Simulation summary

C3H6O2 in P21/c; r²SCAN+rVV10; cell volume per atom 8.2 A^3/atom; vs experiment: volume 9.15 Å³/atom (diffraction)
Sr2CoAuN in P4/mmm; r2SCAN meta-GGA; cell volume per atom 20.9 A^3/atom